Computed values

Formula  Space group  System  Functional  Remark  Ionization potential [eV]  experimental value
ordered GaSe0.5S0.5  No. 156  two-dimensional (2D) nanosheet, 1 layer  HSE06@PBE  doubtful  6.71  -
AlIn2Se2S  -  two-dimensional (2D) nanosheet  r2SCAN  doubtful  6.21  -
Mg3P2 (11-20) surface  No. 164  6.2 Å film  PBE0@PBE  -  5.38  -
wurtzite CdSe (10-10) surface  -  3.7 Å film  PBE  -  5.54  CdSe (P63mc): ionisation energy = 6.62 eV (photoemission)
GaAl2P3 (11-20) surface  No. 156  3.9 Å film  optB88-vdW  -  6.05  -
Ca2SbCl (11-20) surface  No. 156  6.9 Å film  PBEsol  -  3.89  -
ordered ZnS0.5Se0.5 (11-20) surface  No. 160  3.9 Å film  LDA  -  5.97  -
CdHgS2  R3m  (11-20) surface, 8.4 Å film  LAK  -  6.17  -
anti-CdCl2-type Cs2O (11-20) surface  -  6.2 Å film  PBEsol  -  2.41  -
HfZrSeS2O3  -  two-dimensional (2D) nanosheet  PBE  doubtful  5.32  -
thortveitite-type In2Si2O7 (110) surface  -  5.1 Å film  LDA  -  7.59  -
Bi3SbTe6  -  two-dimensional (2D) nanosheet  LDA  -  5.50  -
ordered GeS0.25Se0.75  -  two-dimensional (2D) nanosheet  HSE06  -  4.44  -
ordered ZnSe0.5Te0.5 (11-20) surface  No. 160  8.4 Å film  PW91  -  5.51  -
InGaAsSb  R3m  (11-20) surface, 8.8 Å film  HSEsol  -  5.17  -
MgZnSSe  R3m  (11-20) surface, 8.0 Å film  PBE+D3(BJ)  -  6.03  -